DFT results

DFT (PBEsol) predicts that PtCuAl (space group Imma, No. 74) (under 5 GPa) has an atomic volume of 12.9 A^3/atom.

DFT (PBEsol) predicts that Heusler TiFe2Ga ((001) plane strained biaxially by +1.5%) has an atomic volume of 12.1 A^3/atom. Experimentally, unstrained TiFe2Ga (Fm-3m) has a volume of 12.54 Å³/atom (diffraction).